DFT results

compound & symmetry & case & theory & remark & result & expt. \\
\hline
Mg4Cd3O7 & I4/mmm & - & AM05 & - & orientationally averaged effective hole mass (harmonic average) 0.714 mₑ & - \\
In2MgSeS2Te & P1 & - & DFT (PBEsol) & - & bulk modulus B 29 GPa & - \\
Al4Co4SiGe & C2/m & - & hybrid DFT (HSE06) & - & calculated VBM–CBM gap 0.00 eV & - \\
SrCaTi2O6 & R3 & - & DFT (PBEsol) & - & one-third of the trace of the high-frequency dielectric tensor 4.731; static refractive index n(0) averaged over directions 2.175; birefringence Δn (n_e − n_o) -0.232 & - \\
Co4AgTi & F-43m & - & MACE-MPA-0 (machine-learned potential) & without LO-TO splitting & ω_max(Γ) 298 cm⁻¹ & - \\
Sn2CuAu2Co & Immm & - & DFT (PBEsol) & not the ground state & V/N 17.2 Å³/atom & - \\
Ti3Pt3Ge2C & I-4m2 & - & mBEEF & - & V/N 16.2 Å³/atom & - \\
Ca2BN2H & R-3m & - & DFT (PBEsol) & - & Voigt–Reuss–Hill shear modulus 18.20 GPa; Hill Young's modulus E_H 48.70 GPa; elastic stiffness coefficient c11 91.50 GPa; elastic stiffness coefficient c12 52.83 GPa; elastic stiffness coefficient c13 28.45 GPa & - \\
ScHfAuZn & P4mm & - & DFT (PBEsol) & without LO-TO splitting & ω_max(Γ) 224 cm⁻¹ & - \\
silicon carbide & P3m1 & - & HSEsol & - & V/N 10.2 Å³/atom & SiC (24-layer polytype, R3m): volume 10.37 Å³/atom (diffraction) \\
VRuAgZn & F-43m & - & DFT (PBEsol) & - & total magnetic moment per atom 0.24 Bohr magnetons per atom & - \\
tellurium disulfide & R-3m & ε_[11-20] = +3.6%, uniaxial & DFT (LDA) & - & V/N 23.7 Å³/atom & - \\
YRb3Cl6 & R-3 & - & SevenNet-0 (machine-learned potential) & - & lowest optical phonon frequency at Γ (imaginary shown as negative) 22.37 cm⁻¹ & - \\
AuNO2F6 & P2/m & P = 0.5 GPa & r2SCAN+D3(BJ) & - & lattice constant a 4.736 Å; cell parameter along the b axis 5.500 Å; c-axis length 4.840 Å; ρ_calc 4.704 g/cm^3; average nearest-neighbor distance ⟨d_NN⟩ 1.669 Å; shortest Au–neighbor distance in the first coordination shell 1.906 Å & - \\
LaRhSi & P4/nmm & - & DFT (PBEsol) & - & ΔE_f -0.98 eV per atom & - \\
SnGe3Si6 & I-4m2 & ε_[110] = -1%, uniaxial & hybrid DFT (HSE06) & - & calculated VBM–CBM gap 0.82 eV & - \\